At the SevenNet-l3i5 (machine-learned potential) level, AgAlSTe in R3m, No. 160 shows an elastic constant C11 of 84.94 GPa, an elastic constant C12 of 61.01 GPa, an elastic constant C13 of 48.27 GPa, an elastic constant C33 of 88.43 GPa and an elastic constant C44 of -19.86 GPa. According to DFT-r2SCAN, Ti4W2CN in P-3m1 has a density of states within about 0.2 eV of the Fermi level of 0.812 states/eV per atom. According to DFT-PBEsol, CdMnTe2 in Cm has a lattice constant a of 7.700 Å, a lattice constant b of 4.512 Å, a lattice constant c of 7.740 Å, a density of 5.531 g/cm³, a mean distance to the nearest neighbour of 2.704 Å and a β of the conventional cell of 109.4 °. According to PET-MAD-S 1.6 (machine-learned potential), intermetallic MoCrNi2 in P4/mmm, No. 123 ((001) biaxial strain, ε = -2.4%) has an energy relative to the unstrained cell of 19.26 meV/atom and a mean in-plane stress, positive in tension of -10.85 GPa. According to DFT-PBE, zirconium nickel boride (Zr7Ni6B8) in P6/m, No. 175 has a magnetic moment of 0.0 μB/atom. At the DFT-r2SCAN level, FeB-type HfSi in Pnma shows a density of states within about 0.2 eV of the Fermi level of 0.180 states/eV per atom. At the DFT-PBE level, strontium hafnium titanium oxide (Sr3HfTi2O9) in P4/mmm, No. 123 shows a formation energy of -3.2 eV/atom. According to DFT-PBE, C54 TiSi2 in Fddd, No. 70 (uniaxial strain ε = +2% along [001]) has a density of states within about 0.2 eV of the Fermi level of 0.380 states/eV per atom. At the DFT-PBE level, scandium aluminum oxide (ScAlO3) in I4/mcm, No. 140 shows a volume of 10 Å³/atom. Experiment gives ScAlO3 (Pnma) a volume of 9.30 Å³/atom (283 K, diffraction). According to DFT-PBE, NbRu in P4/mmm (+2.4% uniaxial strain along [110], other dimensions held) has a calculated band gap of 0.0 eV. According to MACE-MPA-0 (machine-learned potential), ordered HgS0.5Se0.5 in R-3m, No. 166 (remark: doubtful: it includes the strain energy of another functional's geometry) has a formation energy of 0.0 eV/atom. According to DFT-PBE, cubic InP in F-43m, No. 216 ((001) biaxial strain, ε = -0.5%) has an energy relative to the unstrained cell of 0.357 meV/atom and a mean in-plane stress, positive in tension of -0.432 GPa. At the PET-OMat-S (machine-learned potential) level, cesium vanadium molybdenum oxide (CsVMo2O8) in P-3m1, No. 164 (shear strain of +3% between the [11-20] and [0001] directions) shows an energy relative to the unstrained cell of 0.735 meV/atom and a shear stress of 0.433 GPa. At the DFT-HSE06 level, scandium tantalum oxide (ScTaO4) in I-4m2, No. 119 shows a calculated smallest direct gap of 4.473 eV. At the DFT-PBE level, vanadium aluminum oxide (VAl3O6) in R3, No. 146 ((0001) biaxial strain, ε = -1%) shows a lattice constant a of 4.844 Å, a lattice constant c of 13.41 Å, a density of 4.167 g/cm³, a mean distance to the nearest neighbour of 1.880 Å, a shortest distance from Al to its first shell of neighbours of 1.853 Å and a longest distance from Al to its first shell of neighbours of 2.016 Å. At the DFT-PBE level, PbSi2 in I-4m2 (on the lattice of SnSi2) (remark: without LO-TO splitting) shows a highest zone-center phonon of 433 cm-1. According to DFT-PBEsol, wurtzite BAs has a calculated smallest direct gap of 2.129 eV. In the lab, BAs (zinc blende, F-43m) shows a smallest direct gap of 4.12 eV (300 K, spectroscopic ellipsometry). According to HSE06@PBE, SnSi5C6 in P3m1, No. 156 (uniaxial strain ε = +1.5% along [0001]) has a calculated smallest direct gap of 3.343 eV. At the DFT-PBE level, intermetallic AuAg9In2 in Cmmm, No. 65 ((001) biaxial strain, ε = -1.2%) shows a density of states within about 0.4 eV of the Fermi level of 0.293 states/eV per atom and a mean in-plane stress, positive in tension of -1.190 GPa. At the DFT (LDA) level, Pd5In in Pmm2 (on the lattice of Ag5In) (remark: doubtful) shows a density of states within about 0.4 eV of the Fermi level of 1.088 states/eV per atom. At the DFT-r2SCAN level, C16 Zr2Rh ((001) biaxial strain, ε = -0.75%) shows a lattice constant a of 6.444 Å, a lattice constant c of 5.700 Å, a density of 8.008 g/cm³, a mean distance to the nearest neighbour of 2.790 Å, a shortest distance from Rh to its first shell of neighbours of 2.790 Å and a longest distance from Rh to its first shell of neighbours of 2.850 Å. Experiment gives unstrained Zr2Rh (CuAl2 type, I4/mcm) a = 6.49, c = 5.605 Å (reacted at 1130 C). At the MACE-MPA-0 (machine-learned potential) level, GaAlCO in P3m1, No. 156 (uniaxial strain ε = +2.4% along [0001]) (remark: doubtful: it relaxed to a cell whose proportions differ from the given one's by over 8%; without LO-TO splitting) shows a highest zone-center phonon of 650 cm-1. According to PET-OMAD-S (machine-learned potential), ordered Sc0.8In0.2N in R-3m, No. 166 ((0001) biaxial strain, ε = +1.5%) has an energy relative to the unstrained cell of 7.186 meV/atom and a mean in-plane stress, positive in tension of 6.553 GPa. At the DFT-r2SCAN level, scandium bismuth aluminum oxide (ScBiAl2O6) in R32, No. 155 shows a hole mass (harmonic mean over directions) of 1.268 m_e.